DFT results

According to r²SCAN, the (20-21) surface plane of RbNi2Al9 (space group P6/mmm) (no spin) has an E_vac − E_F of 3.6 eV.
According to r²SCAN+rVV10, the (11-1) surface plane of KTe2F9 (space group P-1) has an E_surf of 0.2 J m⁻².
According to PBEsol, SrAg2 (space group Imma) has a formation energy from the elements of -0.3 eV/atom.
According to r²SCAN, AuHf7O16 (space group P1) has a crystallographic density D_x of 10.45 g/cm^3 and an atomisation energy per atom of 7.09 eV/atom.
According to r²SCAN+rVV10, BiGa2Te3 (space group Immm) has a bulk modulus B of 48 GPa.
According to r²SCAN, UFeGa5 (space group P4/mmm) has a G-modulus of 65 GPa and a Young's modulus of 159 GPa.
At the LDA level, melilite-type Y2Be2SiO7 shows a bulk modulus B of 180 GPa.
According to HSE06, BaPb2(CO3)2F2 (space group R-3m) has a theoretical minimum direct band gap of 5.45 eV.
According to r²SCAN+rVV10, Li3MgAl2 (space group I41/amd) has a bulk modulus B of 40 GPa.
According to r²SCAN, AgZnGaSe3 (space group Cm) has a high-frequency dielectric constant ε_∞ (r2SCAN) of 7.51.
At the r²SCAN level, the (001) surface plane of CaYAlO4 (space group I4mm) (remark: may be polar) shows an E_surf of 1.6 J m⁻².
At the r²SCAN level, Li4PdSn (space group P3m1) shows a net magnetization of 0.0 μB per atom.
According to r²SCAN, the (21-31) surface of ThRu3B2 (space group P6/mmm) has an E_vac − E_F of 3.8 eV.
According to HSE06, Sn5Se4 (space group P21/c) has a theoretical minimum direct band gap of 0.76 eV.
At the r²SCAN level, Pd4Au (space group Immm) shows a volume per atom of 15 Å^3/atom.
According to HSE06, TeSeO4 (space group Ima2) has a net magnetization of 0.0 μB per atom.
At the G₀W₀@r²SCAN level, Bi2Ge2Se5 (space group P-3m1) shows a theoretical G0W0 band gap of 0.65 eV.
At the r²SCAN level, the (010) surface plane of Cd3V2O8 (space group Pmc21) (remark: perhaps lowered by a distortion) shows an E_surf of 0.7 J m⁻².
According to HSE06, LiBeP (space group P4/nmm) has a volume per atom of 13 Å^3/atom. Experimentally, LiBeP (P4/nmm) has a volume of 13.15 Å³/atom (diffraction).
According to HSE06, LiNiNbO4 (space group P4322) has a max. atomic moment of 1.69 μ_B, a μ_0M of 0.00 T and an E(lowest non-FM order) − E(FM) of -2 meV per magnetic atom.
According to r²SCAN, Hf4PdCu (space group Cmmm) has a crystallographic density D_x of 12.96 g/cm^3, a signed distance to the hull of all other phases (positive above) of 6 meV per atom, an atomisation energy per atom of 5.95 eV/atom and a density of states at the Fermi level of 0.59 per eV per atom.
According to evGW0 from r²SCAN, wurtzite-derived Zn3MoN4 has an evGW0 direct band gap of 3.78 eV.
According to r²SCAN, Sc3Ni4Ge4 (space group Immm) has a volume per atom of 15 Å^3/atom.
At the r²SCAN, against HSE06's band edges level, Ni_i in ordered Ba0.25Sr0.75TiO3 (space group I4mm) shows an energy separation between the deepest defect level and the nearest band edge of 0.98 eV.